- KAg3Zn2Cl8 (P21/m): r²SCAN mean atomic volume 26.2 Å³/atom
- ordered CsIn0.25Ga0.75Se2 (Cc): r²SCAN mean atomic volume 33.3 Å³/atom
- Hf4N5 (C2/m): r²SCAN mean atomic volume 12.7 Å³/atom
- TcSi23O44(BO3) (P1): r²SCAN mean atomic volume 12.8 Å³/atom
- LaCo2Si2 (P21/c): r²SCAN mean atomic volume 16.6 Å³/atom [experiment: LaCo2Si2 (I4/mmm): volume = 16.27 Å³/atom (diffraction)]
- FePd2 (P-3m1): r²SCAN mean atomic volume 14.2 Å³/atom
- AgTi6V3NS17 (Cm): r²SCAN mean atomic volume 20.2 Å³/atom
- Ga5Cr7O17 (Cmcm): r²SCAN+U mean atomic volume 11.9 Å³/atom
- FeNi8Cu6 (P-3m1): r²SCAN mean atomic volume 11.0 Å³/atom
- β-plumbic oxide: r²SCAN+U mean atomic volume 14.1 Å³/atom [experiment: volume = 13.88 Å³/atom (diffraction)]
- TiV2WO10 (P21): r²SCAN+U mean atomic volume 15.4 Å³/atom
- Ti7MoN8 (P-43m): r²SCAN mean atomic volume 9.6 Å³/atom